Simulation summary

In experiments on LaNiO3 (R-3c), the volume is 11.25 Å³/atom (diffraction). At the r2SCAN+U level, LaNiO3 (Pnma) shows a V/N of 11.4 Å³/atom.

At the r²SCAN level, UHf2N2 (R-3m) (no spin) shows a V/N of 14.9 Å³/atom.

According to r²SCAN, V7O5 (I4/mmm) has a V/N of 10.4 Å³/atom.

In the lab, NaTl2MoF6 (Fm-3m) shows a volume of 16.17 Å³/atom (diffraction). At the r²SCAN level, NaTl2MoF6 (Fm-3m) shows a V/N of 15.9 Å³/atom.